At the AM05 level, tetragonal CuO2Pb (space group P4/mmm, #123) shows a mean density of states in a window of roughly ±0.2 eV centred on E_F of 0.385 states/eV per atom and an average band velocity magnitude at E_F of 4.276 10⁵ m/s. At the GGA-PBEsol level, trigonal MnNSbSn (space group P3m1, #156) shows a ΔH_f of 0.26 eV atom⁻¹. At the MACE-MPA-0 (machine-learned potential) level, InAlPAs (space group P3m1) shows a ΔH_f of -0.35 eV atom⁻¹. According to PET-OMAD-S (machine-learned potential), tetragonal GeSi7VW3 (space group I4mm, #107) has an elastic tensor component C44 of 164.7 GPa. In experiments on O5TaV (Pnma) at ambient pressure, the volume is 16.19 Å³/atom (diffraction). At the GGA-PBE level, tetragonal O5TaV (space group I4mm, #107) (at p = 6 GPa) shows a mean atomic volume of 16.6 A^3/atom. In the lab, BiBrO (layered BiBrO, P4/nmm) shows a refractive index of 2.2 (nanostructure, at 1550 nm, in the basal plane, spectral ellipsometry). According to PBE+D3(BJ), tetragonal BiBrO (biaxially strained by +1.6% in the (001) plane) has a lowest optical phonon frequency at Γ (imaginary shown as negative) of 53.22 cm-1, a mean electronic dielectric constant ε_∞ of 6.940, a long-wavelength index of refraction (isotropic average) of 2.634 and a double refraction (n_e − n_o) of -0.370. According to PBE+D3(BJ), orthorhombic Cd3In (space group Immm, #71) (-1.6% [100] uniaxial strain) has a mean density of states in a window of roughly ±0.2 eV centred on E_F of 0.324 states/eV per atom, an average band velocity magnitude at E_F of 12.39 10⁵ m/s and a σ_uniaxial (tensile > 0) of -1.613 GPa. At the LDA level, monoclinic Ge3Ni3PdSi (space group Pm, #6) (uniaxial [100] strain of +3.6%, laterally clamped) shows a mean density of states in a window of roughly ±0.2 eV centred on E_F of 0.320 states/eV per atom and a σ_uniaxial (tensile > 0) of 8.178 GPa. Experiment gives Co0.5Ni0.5 (alloy, Fm-3m) a saturation moment per atom of 1.14 μB. At the GGA-PBEsol level, cubic CoNi (space group Pm-3m, #221) shows a magnetic moment of 1.13 Bohr magnetons per atom. Measurements on CdTe (F-43m) find a shear modulus of 14.2 GPa and a Young's modulus of 36.5 GPa (polycrystal, 298 K, hot-pressed). According to bond-order (force field), wurtzite CdTe (space group P63mc, #186) has a Voigt–Reuss–Hill shear modulus of 15.79 GPa, a Hill-averaged Young's modulus of 41.48 GPa, an elastic tensor component C11 of 59.36 GPa, an elastic tensor component C12 of 27.79 GPa, an elastic tensor component C13 of 23.81 GPa and an elastic tensor component C33 of 63.58 GPa. According to LDA, an atomically thin sheet of Se4TiW has a calculated band gap of 0.00 eV. At the GGA-PBE level, hexagonal PtRu5 (space group P-6m2, #187) (biaxially strained by +0.75% in the (0001) plane) shows a lattice strain perpendicular to the (0001) planes of -0.478 %. At the GGA-PBE level, orthorhombic CN4Nb3Ti2 (space group Immm, #71) shows a calculated band gap of 0.00 eV. According to PBE+D3(BJ), monoclinic Hf5S3Se7 (space group Cm, #8) has a Hf-site bond length averaged over the 6 nearest neighbours of 2.632 Å. According to revPBE, an atomically thin sheet of S2W has a conduction band minimum below the vacuum level of 3.84 eV. At the GGA-PBEsol level, anatase-type O2Sn (space group I41/amd, #141) (-1% [110] uniaxial strain) shows a strain-induced change in total energy of 0.527 meV/atom and a σ_uniaxial (tensile > 0) of -1.110 GPa. According to LAK, rhombohedral C2LiMo (space group R-3m, #166) has a mean density of states in a window of roughly ±0.2 eV centred on E_F of 0.316 states/eV per atom and an average band velocity magnitude at E_F of 4.712 10⁵ m/s. According to GGA-PBE, GeSiO4 (space group Cmmm) has a mean atomic volume of 8.9 A^3/atom. According to GGA-PBEsol, rhombohedral Li2NbO6Ta (space group R3, #146) (biaxially strained by -2% in the (0001) plane) (remark: doubtful) has an electron effective mass m* of 1.25 m₀. At the GGA-PBE level, monoclinic GeIn2O7Si (space group Cm, #8) (biaxially strained by +3.6% in the (001) plane, cell otherwise fixed) shows a mean nearest-neighbour (NN) spacing of 1.802 Å, a shortest Ge–neighbor distance in the first coordination shell of 1.761 Å and a largest Ge–ligand distance in the first coordination shell of 1.793 Å. According to GGA-PBE, hexagonal ErLiV (space group P63mc, #186) has a ΔH_f of 0.36 eV atom⁻¹. Measurements on unstrained FePt (L1_0, P4/mmm) find a saturation moment per atom of 1.7 μB (approximate value, magnetometry). At the RPBE level, cubic FePt (space group Pm-3m, #221) (same cell size and shape as CoFe) shows a magnetic moment of 1.56 Bohr magnetons per atom. According to GGA-PBE, hexagonal CCo3NdNi (space group P6/mmm, #191) has a mean atomic volume of 12.4 A^3/atom. According to GGA-PBEsol, Sn2PbTe3 (space group P-3m1) has a ΔH_f of -0.34 eV atom⁻¹. At the SevenNet-0 (machine-learned potential) level, CaPbHf2O6 (space group P4/mmm) shows an elastic tensor component C44 of 61.11 GPa, a Poisson's ratio (Voigt–Reuss–Hill average) of 0.288, a longitudinal sound velocity v_l (polycrystalline) of 5.784 km s⁻¹, a polycrystalline transverse sound velocity of 3.157 km s⁻¹ and a Debye temperature from elastic wave velocities of 434.3 K. According to WC, trigonal AuBSe2 (space group P3m1, #156) (biaxially strained by -4.5% in the (0001) plane, cell otherwise fixed) has a mean density of states in a window of roughly ±0.2 eV centred on E_F of 0.211 states/eV per atom. At the GGA-PBE level, monoclinic Al2InSb3 (space group Cm, #8) (Cm atomic arrangement with 50% mixed pairs) shows a ΔH_f of -0.14 eV atom⁻¹. At the LDA level, trigonal MoN2Ti (space group P-3m1, #164) (biaxially strained by +1% in the (0001) plane) (remark: doubtful) shows a mean density of states in a window of roughly ±0.2 eV centred on E_F of 0.286 states/eV per atom. According to GGA-PBEsol, tetragonal IrTaZnZr (space group P4mm, #99) has a mean atomic volume of 16.9 A^3/atom. As measured, unstrained BN (hexagonal, P63/mmc) has a highest zone-centre phonon of 1370 cm⁻¹ (Lorentz oscillator parameters from literature infrared data). At the rev-vdW-DF2 level, orthorhombic BN (space group Fmm2, #42) (biaxially strained by -3.6% in the (010) plane, cell otherwise fixed) (remark: without LO-TO splitting) shows a maximum zone-center phonon frequency (no LO-TO splitting) of 1552 cm-1. According to GGA-PBEsol, rhombohedral CdPbSSe (space group R3m, #160) (biaxially strained by -1% in the (10-10) plane) has a mean atomic volume of 23.7 A^3/atom. According to GGA-PBEsol, CaAl2ZrO6 (space group P4/mmm) has an electron effective mass m* of 0.59 m₀.